Computed values

rutile HfO2 (under uniaxial strain of +3% in the [110] direction, other dimensions fixed) was studied in SevenNet-0+D3(BJ) (machine-learned potential), where its strain-induced change in total energy equals 13.50 meV per atom and its applied uniaxial stress (σ > 0 for tension) equals 11.08 GPa.
spinel Mg2VO4 (spin-restricted) was studied in LDA (remark: doubtful: the average over energy may be far from the value at the Fermi level itself, and can even change the other way), where its density of states within about 0.4 eV of the Fermi energy equals 0.606 states/eV per atom.
Within PBE, CoNiSi2 (cobalt nickel silicide) in Pmn21, no. 31 ((100)-plane biaxial strain: -1%) is found to have a cell volume per atom of 11.9 Å^3/atom.
Within LDA, Ga3PAs2 in Cc (+0.75% biaxial strain in the (010) plane) is found to have an effective mass of electrons of 0.05 m_0.
Eu3FeO (europium iron oxide) in Pm-3m, no. 221 ((110)-plane biaxial strain: -1%) was studied in PBE, where its mass density equals 7.366 g/cm^3, its average nearest-neighbor distance ⟨d_NN⟩ equals 2.656 angstrom, its minimum first-shell coordination distance d_min of Eu equals 2.445 angstrom, its longest Eu–X distance (X = first-shell neighbor) equals 2.466 angstrom and its strain along the (110) plane normal equals 0.714 %.
Within MACE-MPA-0 (machine-learned potential), hexagonal close-packed Ta is found to have an E − E(P42/mnm) of 239.3 meV per atom.
Zn2Hg2S3Se in Pmm2, no. 25 (-0.8% uniaxial strain parallel to [100]) was studied in PBE, where its lattice constant a equals 4.044 angstrom, its b equals 8.103 angstrom, its c-axis length equals 5.895 angstrom, its mass density equals 6.079 g/cm^3, its average nearest-neighbor distance ⟨d_NN⟩ equals 2.446 angstrom and its minimum first-shell coordination distance d_min of Se equals 2.471 angstrom.
Within HSE06@PBE, NaLiAsPN4 in I-4, no. 82 (under uniaxial strain of +1.5% in the [001] direction, other dimensions fixed) is found to have a calculated electronic band gap of 5.38 eV.
Ti6AlSiC4 in P-6m2, no. 187 was studied in PET-MAD-S 1.6 (machine-learned potential), where its formation enthalpy equals -0.95 eV/atom.
Within HSE06+D3(BJ), Bi2O2S in I4/mmm, no. 139 is found to have a calculated electronic band gap of 1.51 eV.
Within r2SCAN, Cd2NF in R-3m, no. 166 (under uniaxial strain of +1.5% in the [0001] direction, other dimensions fixed) is found to have a calculated electronic band gap of 0.00 eV. Experimentally, unstrained Cd2NF (alloy, Fm-3m) has an optical gap of 2.48 eV (298 K, UV-vis diffuse reflectance).
Within PBEsol, Ga2NAs in P3m1 (+2.4% biaxial strain in the (0001) plane) is found to have a cell volume per atom of 17.2 Å^3/atom.
Within WC, LuAuSn in P63mc (at 3 GPa) is found to have a cell volume per atom of 21.6 Å^3/atom. As measured, LuAuSn (F-43m) at ambient pressure has a volume of 23.58 Å³/atom (diffraction).
Within SevenNet-0 (machine-learned potential), CoAuSn8 in C222 is found to have a bulk modulus K of 52 GPa.
Within HSE06, AgInCl4 in C2/m (+1.5% biaxial strain in the (100) plane, other dimensions held) is found to have a calculated minimum direct band gap of 2.709 eV.
ZrI4 in C2/c (-0.75% biaxial strain in the (001) plane) was studied in PBE+D3(BJ), where its longest Zr–X distance (X = first-shell neighbor) equals 3.025 angstrom and its strain along the (001) plane normal equals 0.300 %.
intermetallic TiNbRuAl in F-43m, no. 216 (at a pressure of 5 GPa) was studied in PBEsol, where its cell volume per atom equals 15.1 Å^3/atom.
wurtzite InN in P63mc was studied in WC, where its cell volume per atom equals 15.9 Å^3/atom. Experimentally, it has a volume of 15.39 Å³/atom (diffraction).
Within PBEsol, La2ScFeO6 (lanthanum scandium iron oxide) in Pm, no. 6 is found to have a calculated electronic band gap of 0.00 eV.
V2O5 in Pbam was studied in PBEsol, where its formation enthalpy equals -2.31 eV/atom. Experiment gives V2O5 (Pmmn) a formation enthalpy of -373 kcal/mol (298 K).
Within PBEsol, TiSi2O6 in C222, no. 21 is found to have a calculated minimum direct band gap of 4.262 eV.
Within PBEsol, BaSrZrSnO6 in P42/mmc, no. 131 is found to have a highest zone-center phonon frequency of the computed cell of 799.2 cm^-1 and a ΔE vs. F-43m order of -1.780 meV per atom.
Within PBEsol, Ba2TiRuO6 (barium titanium ruthenium oxide) in P4/mmm, no. 123 ((001)-plane biaxial strain: -1%) is found to have a lattice constant a of 3.923 angstrom, a c-axis length of 8.045 angstrom, a mass density of 6.967 g/cm^3, an average nearest-neighbor distance ⟨d_NN⟩ of 2.129 angstrom, a minimum first-shell coordination distance d_min of Ti of 1.962 angstrom and a longest Ti–X distance (X = first-shell neighbor) of 1.985 angstrom.
HfNb2VO8 in Cmmm (+1.6% uniaxial strain along [001]) was studied in PBE, where its spin polarization P close to the Fermi level equals 69.78 % and its maximum local spin moment equals 1.666 Bohr magnetons.
Within PBE, HfSnO4 (hafnium tin oxide) in I41md, no. 109 is found to have a mass density of 7.854 g/cm^3, an average nearest-neighbor distance ⟨d_NN⟩ of 2.093 angstrom, a lattice constant a of 6.860 angstrom, a c-axis length of 6.492 angstrom and an average Sn-site bond length (6 nearest neighbors) of 2.100 angstrom.
YNbO4 (yttrium niobium oxide) in P2/c, no. 13 was studied in PBEsol, where its lattice constant a equals 5.090 angstrom, its b equals 5.395 angstrom, its c-axis length equals 5.281 angstrom, its mass density equals 5.662 g/cm^3, its average nearest-neighbor distance ⟨d_NN⟩ equals 1.967 angstrom and its conventional unit cell angle β equals 96.10 degrees. In experiments on YNbO4 (β-fergusonite, C2/c), the density is 5.57 g/cm³ (calculated from cell).
Within GFN1-xTB (tight binding), karrooite (MgTi2O5) in Cmcm (+3% biaxial strain in the (001) plane) is found to have a strain-induced change in total energy of 14.21 meV per atom and a mean in-plane normal stress in the tension-positive convention of 7.245 GPa.
Cu2FeSnS4 (copper iron tin sulfide) in Fmm2, no. 42 (+1.5% uniaxial strain parallel to [100]) was studied in PBE0, where its maximum local spin moment equals 3.418 Bohr magnetons.
Within PBEsol, LaMnRuSi2 (lanthanum manganese ruthenium silicide) in I-4m2, no. 119 (+3% uniaxial strain parallel to [100]) is found to have a cell volume per atom of 17.3 Å^3/atom.
Y2SiWO8 in I-4, no. 82 was studied in SCAN, where its effective mass of electrons equals 2.16 m_0.
Within PBEsol, tetrataenite (NiFe) ((001)-plane biaxial strain: -2%) is found to have a density of states within about 0.2 eV of the Fermi energy of 0.637 states/eV per atom, a mean carrier speed at the Fermi energy of 4.465 10⁵ m/s, a spin polarization P close to the Fermi level of -23.73 %, a maximum local spin moment of 2.445 Bohr magnetons, a strain-induced change in total energy of 7.765 meV per atom and a mean in-plane normal stress in the tension-positive convention of -5.500 GPa. In the lab, unstrained Fe0.5Ni0.5 (alloy, Fm-3m) shows an ordered moment of 2.54 μB (single crystal, for Fe, 300 K, disordered, neutron scattering).
Ti3SiO8 in C2/m, no. 12 was studied in HSE06, where its calculated minimum direct band gap equals 2.991 eV.